GGA-PBEsol run on orthorhombic AgCNS, W atom occupying an Ag lattice site (W_Ag), 1 out of 8 (remark: doubtful: the result may have an error that comes from the set-up or the analysis) finished: maximum site-projected spin moment = 0.250 μB
r2SCAN+rVV10 run on KFeAgF6 in C2 finished: maximum site-projected spin moment = 4.068 μB
LDA run on CuWO4 in P21/c (remark: not the ground state) finished: maximum site-projected spin moment = 0.001 μB [experiment: CuWO4 (triclinic cuproscheelite, P-1): ordered moment 0.67 μB (for Cu)]
HLE16 run on Ag₂MnCr₂S₆ in C2/m, monoclinic, (110) surface, thickness t = 10.1 Å finished: maximum site-projected spin moment = 4.022 μB
GGA-PBEsol run on Cs₂MnCl₆ in Fm3̄m, cubic, (110) surface, thickness t = 3.6 Å finished: maximum site-projected spin moment = 2.782 μB
HSE06 run on FeAsO4 in Pmn21, (100) surface, 5.8 Å film (remark: not the ground state) finished: maximum site-projected spin moment = 4.209 μB
r2SCAN+rVV10 run on MgBi2Te4, Zr substituting for Bi in a sheet, 1 in 8 finished: maximum site-projected spin moment = 0.415 μB
SCAN run on Sc₂TiVO₆ in R3, rhombohedral (remark: not the ground state) finished: maximum site-projected spin moment = 2.370 μB
r²SCAN run on Cs₂LiMnH₆ in P3̄, trigonal finished: maximum site-projected spin moment = 2.084 μB
r2SCAN+rVV10 run on KLiMnCl6 in P312, (11-20) surface, 9.3 Å film finished: maximum site-projected spin moment = 3.000 μB
r²SCAN run on MgY₂CoO₆ in R3̄, rhombohedral, (112̄0) surface, thickness t = 10.8 Å finished: maximum site-projected spin moment = 2.122 μB
LDA run on Cs6OTe2 in Fm-3m, As substituting for Te, 25% As (remark: doubtful: differences from other cells or methods may come from unequal k-meshes, smearings or other settings) finished: maximum site-projected spin moment = 0.333 μB
HISS run on HfV₂SnS₈ in Pm, monoclinic, two-dimensional (2D) nanosheet, 2-layer stack finished: maximum site-projected spin moment = 1.113 μB
r²SCAN run on Cs₂RbFeF₆ in Fm3̄m, cubic, (110) surface, thickness t = 6.5 Å finished: maximum site-projected spin moment = 4.129 μB
r²SCAN run on β-Co₂As₂O₇ in C2/m, monoclinic, (110) surface, thickness t = 5.0 Å finished: maximum site-projected spin moment = 2.599 μB
HSE06 run on BaSrTe₂ in R3m, rhombohedral, neutral Te vacancy (V_Te) (site 2 of 2), calculated in a cell of 28 atoms finished: maximum site-projected spin moment = 0.000 μB